[PBEsol] tetragonal NaBiHf2O6 [P4/mmm]: average volume per atom = 14 Å^3/atom
[r2SCAN] Sb2TaOsO8 [I-4]: average DOS within approximately ±0.4 eV of the Fermi level = 0.166 states/eV per atom, spin polarization near E_F = -54.19 %, largest local spin magnetic moment μ_spin = 0.562 μB
[SevenNet-0+D3(BJ) (machine-learned potential)] scheelite-type ZrSiO4, (001)-plane biaxial strain: +1%: energy relative to the unstrained structure = 2.624 meV/atom, half-trace of the in-plane stress tensor (compression negative) = 4.177 GPa
[PBEsol] Sr2LaNbO6 [Pmm2], +1.5% biaxial strain in the (001) plane: average electron effective mass = 0.55 m_0
[PET-MAD-S 1.6 (machine-learned potential)] cubic LiPdAl2 [Fm-3m], pressurized to 5 GPa: Hill shear modulus = 66.31 GPa, E_Hill = 167.8 GPa, elastic stiffness constant C11 = 153.3 GPa, elastic stiffness constant C12 = 102.2 GPa, elastic stiffness constant C44 = 122.8 GPa, VRH Poisson's ratio = 0.265
[PBEsol] monoclinic PtNi7Ge2Si6 [Pm]: shortest Si–neighbor distance in the first coordination shell = 2.232 Å, longest Si–X distance (X = first-shell neighbor) = 2.758 Å
[r2SCAN] alpha-B [R-3m]: computed band gap E_g = 1.6 eV; vs measured: B (phase not stated): band gap 1.55 eV (298 K)
[PBEsol] hexagonal InScO3 [P63/mmc], (0001)-plane biaxial strain: -0.5%: lattice strain Δd/d_0 of the (0001) planes = 0.367 %
[r2SCAN+rVV10] CoPd2NiGe4 [Pm], -1.5% biaxial strain in the (001) plane: average DOS within approximately ±0.2 eV of the Fermi level = 0.305 states/eV per atom
[PET-OMAD-S (machine-learned potential)] Mg2GePBr3 [P4/mmm]: Hill shear modulus = 28.60 GPa, E_Hill = 72.14 GPa, elastic stiffness constant C11 = 107.9 GPa, elastic stiffness constant C12 = 24.29 GPa, elastic stiffness constant C13 = 21.34 GPa, elastic stiffness constant C33 = 103.7 GPa
[PBEsol] Cr5PtNi4 [P4/mmm]: enthalpy of formation = 0.1 eV per atom
[PBE+D3(BJ)] hexagonal ordered W0.5Mo0.5Se2 [P-6m2], biaxially strained by +2.4% in the (0001) plane, cell otherwise fixed (remark: doubtful): static dielectric constant ε_0 = 14
[PBE] tetragonal CdCu2 [I4/mmm]: average volume per atom = 15 Å^3/atom
[PBE+D3(BJ)] trigonal Se [P3221], (0001)-plane biaxial strain: +1.6% (remark: doubtful): static dielectric constant ε_0 = 22; vs measured: unstrained Se (hexagonal (grey, metallic), P3121): static permittivity 8.5 (at 3.3 cm wavelength)
[PBE] orthorhombic ordered Hf1.5Zr1.5AlN [Amm2], (100)-plane biaxial strain: +2.4%: average DOS within approximately ±0.2 eV of the Fermi level = 0.522 states/eV per atom
[TPSS] B1 LaSb: computed band gap E_g = 0.0 eV; vs measured: band gap 0 eV (NaCl type, a metal, no gap)
[PW91] Pd [Fm-3m]: average volume per atom = 15 Å^3/atom; vs measured: volume 14.75 Å³/atom (diffraction)
[r2SCAN] hexagonal Ta5NbN6 [P-62m]: lattice constant a = 5.211 Å, c = 5.823 Å, ρ = 13.12 g/cm3, average distance from each atom to its closest neighbor = 2.087 Å
[PBEsol] monoclinic SiO2 [C2/c]: average electron effective mass = 0.55 m_0; vs measured: SiO2 (amorphous): electron mass 0.5 m_e (film, tunnelling effective mass, thermally grown thin oxide, Fowler-Nordheim tunnelling)
[r2SCAN+D3(BJ)-ATM] KF [Fm-3m], +1% uniaxial strain along [001]: frequency of the lowest Γ-point optical mode (negative values denote imaginary frequencies) = 184.2 cm-1, ⟨ε_∞⟩ = 1.940, long-wavelength index of refraction (isotropic average) = 1.393, optical birefringence (extraordinary minus ordinary) = 0.000; vs measured: unstrained KF (Fm-3m): electronic permittivity 1.85; unstrained KF (rock-salt, Fm-3m): refractive index 1.362 (at 589 nm, natural crystals)
[r2SCAN] orthorhombic ordered InTe0.25Se0.5S0.25 [Fmm2], (001)-plane biaxial strain: -3%: energy relative to the unstrained structure = 10.45 meV/atom, half-trace of the in-plane stress tensor (compression negative) = -1.977 GPa
[CHGNet 0.3.0 (machine-learned potential)] hexagonal Sc3NSe3 [P-62m], +1.5% [11-20] uniaxial strain: average volume per atom = 20 Å^3/atom
[vdW-DF-cx] monoclinic LaScSi2O7 [C2], keeping the LaLuSi2O7 lattice: average electron effective mass = 2.34 m_0
[MACE-MPA-0 (machine-learned potential)] orthorhombic TiW2 [Fmmm]: enthalpy of formation = 0.0 eV per atom